Debye temperature: calculated and measured

### type-I clathrate K4Si23
| source | value | notes |
|---|---|---|
| PBE0 | 577 K | calculated |
| PBEsol | 565 K | calculated |
| r²SCAN | 597 K | calculated |
| expt. | 577 K | type-I clathrate |

### Y2Fe14B (P42/mnm)
| source | value | notes |
|---|---|---|
| PBE | 446 K | calculated |
| PBEsol | 444 K | calculated |
| r²SCAN | 468 K | calculated |
| expt. | 429 K | 298 K |

### LaRuAsO (P4/nmm)
| source | value | notes |
|---|---|---|
| r²SCAN | 326 K | calculated |
| expt. | 330 K | ZrCuSiAs type, tetragonal, ceramic, calorimetric, low-temperature heat capacity |

### chalcopyrite-type ZnSiP2
| source | value | notes |
|---|---|---|
| r²SCAN | 519.1 K | calculated |
| PBE | 494.3 K | calculated |
| HSE06 | 511 K | calculated |
| expt. | 445 K | chalcopyrite, calorimetric, 0 K value, low-temperature specific heat |
| expt. | 445.2 K | calorimetric, extrapolated to 0 K |